Calculated properties

Compound & Symmetry & Case & Method & Calculated band gap [eV] & measured \\
\hline
1T-SnSe2 & P-3m1 & - & DD-r²SCANH & 1.4 & band gap 1.0 eV (1T layered hexagonal (trigonal), optical absorption) \\
AlMgZn & Imma, No. 74 & - & HSE06 & 0.0 & - \\
CdSbSe3 & R-3 & - & DD-r²SCANH & 1.4 & - \\
Zr2VMo2 & R-3m & on the lattice of Ti2VMo2 & r²SCAN & 0.0 & - \\
AgBiCu & C2/m, No. 12 & - & r²SCAN+SOC & 0.0 & - \\
Ba2MgO3 & P-3m1 & - & PBE0 & 4.2 & - \\
Ag₂CdS₄Si & Pmn2₁, No. 31 & +2.4% biaxial strain in the (010) plane, other dimensions held & HSE06 & 2.1 & unstrained Ag2CdS4Si (Pmn21): band gap 2.56 eV (powder, diffuse reflectance) \\
C₂N₄Si & Pn3̄m, No. 224 & - & GGA-PBEsol & 4.2 & - \\
Nb2Ge3 & I4/mmm & - & PBEsol+DMFT & 0.0 & - \\
CoTi₃ & Immm, No. 71 & +3% shear strain between [100] and [001] & r²SCAN & 0.0 & unstrained CoTi3 (phase not stated): band gap 0 eV (a metal, no gap) \\
GeSi3 & P-4m2 & +4.5% shear strain between [100] and [001] & r²SCAN & 0.3 & - \\
Cd₃Hg₂MgS₆ & P3m1, No. 156 & +1.6% uniaxial strain along [11-20] & B3LYP & 1.5 & - \\
Ga₃In₂S₂ & R3̄m, No. 166 & - & r²SCAN & 0.0 & - \\
alpha-P₂W & - & - & r²SCAN & 0.0 & P2W (Cmc21): band gap 0 eV (a metal, no gap) \\
TiAs & P-6m2 & - & HSE12s & 0.0 & TiAs (P63/mmc): band gap 0 eV (metallic, no gap) \\
Cu₂GeHgS₂Te₂ & Fmm2, No. 42 & -1.6% biaxial strain in the (010) plane & GGA-PBEsol & 0.0 & - \\